First-principles data

Within DFT-PBEsol, trigonal AsBiS6Sr (P312, trigonal) is found to have a density of states within about 0.4 eV of the Fermi level of 0.555 states/eV per atom.
An isolated sheet of rhombohedral PS3Zn (R-3, rhombohedral) (4 layers) was studied in rVV10, where its cleavage energy equals 0.4 J/m².
FeSi-type RuSi (P213) was studied in DFT-PBEsol, where its computed widest gap near the Fermi level equals 0.230 eV and its computed gap between filled and empty levels equals 0.230 eV. When RuSi (P213) is measured, the band gap is 0.31 eV (activated resistivity).
tetragonal CuGe2Ta (P4/nmm, tetragonal) was studied in BLYP, where its density of states within about 0.4 eV of the Fermi level equals 0.267 states/eV per atom.
monoclinic Cd4HgS2Se3 (Cm, monoclinic) was studied in DFT-r2SCAN, where its volume equals 28 Å³ per atom.
a (010)-oriented double perovskite MnNiO6Sc2 surface (5.3 Å film) was studied in DFT-HSE06 (remark: not the ground state), where its mean distance to the nearest neighbour equals 1.885 Å, its distance between the film's outermost nuclei equals 4.766 Å and its shortest distance between two atoms equals 1.770 Å.
Within DFT-r2SCAN, a (11-20)-oriented trigonal CoNi2Si5W surface (P3m1, trigonal) (7.5 Å film) is found to have a density of states within about 0.2 eV of the Fermi level of 0.434 states/eV per atom.
A neutral copper vacancy (site 5 of 5) in monoclinic AgCu8NiPt2 (P2/m, monoclinic) (24-atom cell) was studied in DFT-PBEsol, where its density of states within about 0.4 eV of the Fermi level equals 0.615 states/eV per atom.
tetragonal IrNb2Si2 (P4/mbm, tetragonal) was studied in PET-OMat-S (machine-learned potential), where its formation energy equals -0.7 eV per atom.
Within vdW-DF-C09, the (110) surface of YTi2Co3 (P4/mmm) (10.5 Å film) is found to have a density of states within about 0.2 eV of the Fermi level of 0.934 states/eV per atom.
A neutral hafnium vacancy (8-fold site) in rhombohedral Hf2Te3 (R-3, rhombohedral) (30-atom cell, Te-rich) was studied in PET-MAD-S 1.6 (machine-learned potential), where its formation energy equals -2.2 eV.
Within DFT-HSE06, a (11-20)-oriented rhombohedral BaCuZn2 surface (R-3m, rhombohedral) (8.5 Å film) (remark: doubtful: it includes the strain energy of another functional's geometry) is found to have a surface energy of 0.7 J/m².
orthorhombic MgO3V (Cmcm, orthorhombic) was studied in rMS-RPBEl, where its largest spin moment on one atom equals 1.031 μB.
Within DFT-PBEsol, a (100)-oriented tetragonal CeCoGe3 surface (I4mm, tetragonal) (10.6 Å film) is found to have a work function of 4.1 eV.
Within MACE-MPA-0 (machine-learned potential), the (100) surface of PdNi4Cu4 (I4/mmm) (7.6 Å film) is found to have a surface energy of 1.8 J/m².
Within r2SCAN+rVV10, orthorhombic Mo2NbTe8Ti (Pmm2, orthorhombic) is found to have a density of 7.094 g/cm³, a mean distance to the nearest neighbour of 2.742 Å, a lattice constant a of 3.623 Å, a lattice constant b of 13.84 Å, a lattice constant c of 6.318 Å and a mean distance from Te to its 3 nearest neighbours of 2.758 Å.
a (101)-oriented tetragonal AgBiOSe surface (P4/nmm, tetragonal) (3.7 Å film) was studied in DFT-PBEsol, where its ionization energy equals 4.4 eV.
Within DFT-r2SCAN, a neutral rhodium-on-cobalt antisite in hexagonal Co3MoRh3Ta (P-6m2, hexagonal) (24-atom cell) is found to have a density of states within about 0.4 eV of the Fermi level of 0.640 states/eV per atom, a spin polarisation near the Fermi level of -22.52 % and a largest spin moment on one atom of 1.432 μB.
A substitutional aluminum impurity at the gold site in tetragonal Au2Ti (I4/mmm, tetragonal) (1 in 18) was studied in MACE-MPA-0 (machine-learned potential), where its substitution energy equals 0.5 eV.
hexagonal Mo2S8SnW (P-6m2, hexagonal) was studied in MN15, where its computed widest gap near the Fermi level equals 2.070 eV and its computed gap between filled and empty levels equals 2.070 eV.
a (10-11)-oriented hexagonal Co6Ge6V surface (P6/mmm, hexagonal) (11.2 Å film) was studied in DFT-r2SCAN, where its density of states within about 0.2 eV of the Fermi level equals 0.712 states/eV per atom, its spin polarisation near the Fermi level equals -29.15 % and its largest spin moment on one atom equals 2.090 μB.
Within DFT-PBEsol, In substituting for Pd (next to 3 Ga and 6 La) in LaPdGa (P-62m) (11.1% In) is found to have a density of states within about 0.4 eV of the Fermi level of 0.613 states/eV per atom.
cubic Ge2NSc6 (Fm-3m, cubic) was studied in BEEF-vdW, where its formation energy equals -0.8 eV per atom.
a (110)-oriented triclinic AgO6V2 surface (P-1, triclinic) (9.9 Å film) was studied in DFT-PBEsol, where its mean distance to the nearest neighbour equals 1.734 Å, its distance between the film's outermost nuclei equals 9.116 Å and its shortest distance between two atoms equals 1.653 Å.
a (11-20)-oriented hexagonal HfN2Ti surface (P63/mmc, hexagonal) (4.6 Å film) was studied in HSE12, where its computed band gap equals 0.0 eV.
A substitutional lead impurity at the gallium site in tetragonal BaFGaO4Sr2 (I4/mcm, tetragonal) (1 in 4) was studied in DFT-PBEsol, where its net spin moment of the cell equals 1 μB and its largest spin moment on one atom equals 0.171 μB.
Within DFT-PBEsol, tetragonal Au2CaSr2 (P4/mbm, tetragonal) is found to have a density of states within about 0.2 eV of the Fermi level of 0.607 states/eV per atom, a shear modulus (Hill average) of 16.73 GPa, a Young's modulus (Hill average) of 44.02 GPa, an elastic constant C11 of 58.86 GPa, an elastic constant C12 of 26.11 GPa and an elastic constant C13 of 33.91 GPa.
Within DFT-PBEsol, a substitutional lead impurity at the vanadium site in monoclinic F5H2K2OV (C2/c, monoclinic) (1 in 4) is found to have a lattice constant a of 10.11 Å, a lattice constant b of 7.936 Å, a lattice constant c of 7.859 Å, a mean distance from the doped site to its 6 nearest neighbours of 2.453 Å and a change in volume per atom of 5.246 %.
Within DFT-HSE06, a (100)-oriented orthorhombic CV3 surface (Pmmn, orthorhombic) (4.1 Å film) is found to have a density of states within about 0.2 eV of the Fermi level of 0.777 states/eV per atom.
Within MACE-MPA-0 (machine-learned potential), monoclinic Nb2Ni7 (C2/m, monoclinic) is found to have a shear modulus (Hill average) of 87.82 GPa, a Young's modulus (Hill average) of 233.5 GPa and a Poisson's ratio (Hill average) of 0.329.
Ga substituting for Al (site 1 of 6) in Ni3CuAl6 (P3m1) (16.7% Ga) was studied in r2SCAN+rVV10, where its density of states within about 0.4 eV of the Fermi level equals 0.212 states/eV per atom.
A neutral zinc vacancy (6-fold site) in triclinic Ga3Sr3Zn8 (P-1, triclinic) (28-atom cell, from the pure elements) was studied in optB88-vdW (remark: doubtful: it includes the strain energy of another functional's geometry), where its formation energy equals 0.7 eV.